Within revPBE, IrNiSi (space group F-43m) is found to have an average DOS within approximately ±0.2 eV of the Fermi level of 0.883 states/eV per atom and an average band velocity magnitude at EF of 3.366 10⁵ m/s. Sr2Hg4TlIn (space group R-3m, #166) was studied in MACE-MPA-0 (machine-learned potential), where its heat of formation equals -0.40 eV per atom. Within optB86b-vdW, HfGeSi4N8 (space group Pm, #6) (under biaxial strain of +1.2% in the (001) plane) is found to have a calculated electronic band gap of 3.00 eV. La4Ti3O12 (space group R-3, #148) (under biaxial strain of -2.25% in the (0001) plane) was studied in CHGNet 0.3.0+D3(BJ) (machine-learned potential), where its cell volume per atom equals 11.9 A^3/atom. Experimentally, unstrained La4Ti3O12 (R-3) has a volume of 12.33 Å³/atom (diffraction). ordered In0.5Al0.5P (space group R3m, #160) (+1.2% [11-20] uniaxial strain) was studied in r2SCAN+rVV10, where its calculated minimum direct band gap equals 1.882 eV. As measured, In0.5Al0.5P (alloy, F-43m) has a smallest direct gap of 2.61 eV (film, 6e+17 carriers per cm³, p-type cladding layer in laser structure, photoreflectance). tungsten diarsenide (space group I4/mmm, #139) was studied in LDA (VWN)+SOC, where its average DOS within approximately ±0.2 eV of the Fermi level equals 0.583 states/eV per atom. GeSi2O6 (space group C2, #5) (under biaxial strain of +0.5% in the (010) plane) was studied in PET-OMat-S+D3(BJ) (machine-learned potential), where its cell volume per atom equals 13.1 A^3/atom. Within rev-vdW-DF2+U, TiHf2O6 (space group C222, #21) (+1.2% [100]/[010] shear strain) (remark: doubtful: it includes the strain energy of another functional's geometry) is found to have a strain energy of 0.139 meV atom⁻¹. Within GW (G0W0 from PBE), SrZrO3 (space group R3m) (on the lattice of SrTiO3) is found to have a calculated minimum direct band gap of 5.569 eV. Within WC, HfSnO4 (space group I41/a, #88) is found to have a calculated electronic band gap of 3.04 eV. PtCoOSe (space group R3m, #160) (+2.25% [1-100] uniaxial strain) was studied in DFT-r2SCAN (remark: doubtful), where its average DOS within approximately ±0.2 eV of the Fermi level equals 0.293 states/eV per atom. Pb5SnS3Se3 (space group Cm, #8) was studied in DFT-PBEsol, where its cell volume per atom equals 26.6 A^3/atom. arsenolamprite (arsenic) (at a pressure of 2 GPa) was studied in DFT (LDA), where its average DOS within approximately ±0.2 eV of the Fermi level equals 0.126 states/eV per atom. ordered ZnS0.6Se0.2Te0.2 (space group Imm2, #44) (-1.5% biaxial strain in (001), no Poisson relaxation) was studied in DFT-HSE06, where its calculated electronic band gap equals 2.16 eV. Within PBE+D3(BJ), WMo3S7Se (space group P3m1) is found to have a cell volume per atom of 17.6 A^3/atom. Within DFT-PBEsol, ordered CuIn0.5Al0.5O2 (space group P-3m1, #164) (under biaxial strain of +1.5% in the (10-10) plane) (remark: doubtful) is found to have a strain energy of 5.004 meV atom⁻¹ and a mean in-plane stress σ∥ (positive = tensile) of 5.104 GPa. GeSi3 (space group R3m) (at 1 GPa) was studied in B3PW91, where its calculated minimum direct band gap equals 2.294 eV. CaF2-type nickel disilicide was studied in DFT-r2SCAN, where its cell volume per atom equals 13.0 A^3/atom. In experiments on it, the volume is 13.17 Å³/atom (diffraction). Within PET-MAD-S 1.6 (machine-learned potential), a two-dimensional crystal of ordered Sn0.5Ge0.5O2 (uniaxially strained by +1.6% along a shortest lattice vector, transverse dimensions unchanged) (remark: without LO-TO splitting) is found to have an ω_max(Γ) of 623 cm⁻¹. Within DFT-r2SCAN, iron palladium (space group R-3m, #166) is found to have a calculated electronic band gap of 0.00 eV. Within GW (G0W0 from PBE), 3R-MoS2 (space group R3m) (at 1.5 GPa) is found to have a calculated minimum direct band gap of 2.310 eV. Within GFN1-xTB (tight binding), zinc blende Sn0.5Si0.5 (under biaxial strain of -3% in the (111) plane) is found to have a strain energy of 16.51 meV atom⁻¹ and a mean in-plane stress σ∥ (positive = tensile) of -3.274 GPa. B3P2As (space group I-4m2) (+0.5% uniaxial strain along [100]) was studied in DFT-r2SCAN, where its directional harmonic mean hole mass ⟨1/mh*⟩⁻¹ equals 0.254 m_0, its strain energy equals 0.329 meV atom⁻¹ and its tension-positive uniaxial stress equals 1.849 GPa. Within WC, ordered Cd0.4Zn0.6S0.6Se0.4 (space group R3m, #160) is found to have a cell volume per atom of 23.1 A^3/atom.